PBE+D3(BJ) run on hexagonal PbHgSeTe in P63mc, +0.8% biaxial strain in the (0001) plane finished: volume per atom = 35.5 Å³ per atom
SevenNet-0 (machine-learned potential) run on CrZrCN in R3m (remark: not the ground state) finished: volume per atom = 10.7 Å³ per atom
DFT-PBE run on orthorhombic IrCo5 in Amm2 finished: volume per atom = 11.6 Å³ per atom
DFT-PBEsol run on hexagonal ScCd2 in P6/mmm, at 3 GPa finished: volume per atom = 19.9 Å³ per atom
DFT-PBEsol run on Ti3ZrSi4 in Pmmm, +0.8% biaxial strain in the (010) plane finished: volume per atom = 15.1 Å³ per atom
DFT-PBEsol run on rock-salt TiC in Fm-3m finished: volume per atom = 9.9 Å³ per atom [measured: volume 10.13 Å³/atom (diffraction)]
DFT-PBE run on hexagonal NaSnP in P63mc finished: volume per atom = 26.4 Å³ per atom
WC run on tetragonal ordered Cd0.5Hg0.5Se in P-4m2, +0.5% biaxial strain in the (001) plane finished: volume per atom = 29.3 Å³ per atom
GFN1-xTB (tight binding) run on tetragonal NbSi3C4 in P-4m2 finished: volume per atom = 12.0 Å³ per atom
DFT (LDA) run on tetragonal RbCuScN2 in P-4m2 finished: volume per atom = 17.7 Å³ per atom
SevenNet-l3i5 (machine-learned potential) run on cubic Sr2PbTiO6 in Fm-3m finished: volume per atom = 13.9 Å³ per atom
DFT-PBEsol run on PtNi3Ge2Si2 in Pm, +2.4% biaxial strain in the (100) plane finished: volume per atom = 13.6 Å³ per atom
DFT-PBEsol run on tetragonal ZrWTe8 in P422, +1% biaxial strain in the (110) plane finished: volume per atom = 29.3 Å³ per atom
RPBE+D3 run on tetragonal AlBP2 in P-4m2 finished: volume per atom = 15.9 Å³ per atom
PBEsol+U run on trirutile-type NiTa2O6, no spin finished: volume per atom = 11.1 Å³ per atom [measured: NiTa2O6 (P42/mnm): volume 11.33 Å³/atom (diffraction)]
MEAM (force field) run on tetragonal MnNi3 in P4/mmm finished: volume per atom = 11.3 Å³ per atom [measured: MnNi3 (Pm-3m): volume 11.60 Å³/atom (diffraction)]
optB88-vdW run on Cs2AgBiCl6 double perovskite finished: volume per atom = 32.1 Å³ per atom [measured: volume 31.43 Å³/atom (293 K, diffraction)]
DFT-r2SCAN run on cubic Cd2TiSiO6 in Fm-3m finished: volume per atom = 10.1 Å³ per atom
SevenNet-l3i5 (machine-learned potential) run on cubic Laves phase ZrV2, -0.5% biaxial strain in the (110) plane finished: volume per atom = 16.6 Å³ per atom [measured: unstrained ZrV2 (Fd-3m): volume 17.09 Å³/atom (diffraction)]
DFT-PBEsol run on rhombohedral PbTiO3 in R3m finished: volume per atom = 12.3 Å³ per atom [measured: PbTiO3 (P4mm): volume 12.63 Å³/atom (diffraction)]
SevenNet-l3i5 (machine-learned potential) run on tetragonal Pb2SnTiO6 in P4/mmm finished: volume per atom = 13.3 Å³ per atom
rVV10 run on rock-salt GeSe in Fm-3m, at 2 GPa finished: volume per atom = 22.8 Å³ per atom [measured: GeSe (Pnma) at ambient pressure: volume 22.57 Å³/atom (diffraction)]
DFT-PBE run on CsRbGeI6 in F-43m finished: volume per atom = 44.9 Å³ per atom
PET-OMAD-S (machine-learned potential) run on cubic Cs2ZrI6, +1.6% biaxial strain in the (001) plane finished: volume per atom = 43.0 Å³ per atom